Simulation summary

* ordered Mo₀.₂₅W₀.₇₅ [No. 63], on the lattice of MoCr3: DFT (r2SCAN) electronic density of states near the Fermi level (within about 0.2 eV) 0.451 states/eV per atom
* ordered Si₀.₅Ge₀.₂₅Sn₀.₂₅ [No. 25], +3% biaxial strain in the (001) plane: DFT (PBEsol) lowest Γ-point phonon frequency excluding acoustic modes (imaginary reported as negative) 75.67 cm^-1
* Al₂RhV₅ [No. 115]: MACE-MPA-0 (machine-learned potential) lowest Γ-point phonon frequency excluding acoustic modes (imaginary reported as negative) 106.8 cm^-1
* Pd₃Rh [No. 65]: hybrid DFT (HSE06) enthalpy of formation 0.08 eV/atom
* IrRuLaAsP [No. 21]: r2SCAN+SOC cell volume per atom 18.8 A^3/atom
* GaTi₃N [No. 63]: MACE-MPA-0 (machine-learned potential) (remark: without LO-TO splitting) highest phonon wavenumber at q = 0 (without LO–TO splitting) 505 cm^-1
* PbTi3O7 [P21/m], +1.5% uniaxial strain along [010]: PET-OMat-S (machine-learned potential) cell volume per atom 12.6 A^3/atom
* ZnHg₅STe₅ [No. 156]: hybrid DFT (HSE06) cell volume per atom 32.7 A^3/atom
* blue gold (In₂Au): DFT-LDA cell volume per atom 22.7 A^3/atom; vs measured: volume 22.91 Å³/atom (diffraction)
* CSe2 [Cmce]: rVV10 enthalpy of formation 0.66 eV/atom
* TiAg₂F₆ [No. 162]: DFT (r2SCAN) cell volume per atom 14.4 A^3/atom
* NbY₃O₇ [No. 63]: DD-RSH-CAM+SOC theoretical min. direct gap 5.613 eV